Formula	Symmetry	Case	Theory	Remark	Volume [Å3/atom]	experiment
Mg4S2SeTe	P3m1, trigonal	-	PET-MAD-S 1.6 (machine-learned potential)	-	26	-
R8 germanium	-	-	Tersoff (force field)	doubtful	21	Ge (Fd-3m): volume 22.63 Å³/atom (298 K, diffraction)
BiTe3	R3m	-	PET-OMat-S (machine-learned potential)	-	33	-
KTaO3	Pm-3m	-1.2% biaxial strain in the (001) plane	SCAN	-	12	unstrained KTaO3 (Pm-3m): volume 12.69 Å³/atom (298 K, diffraction)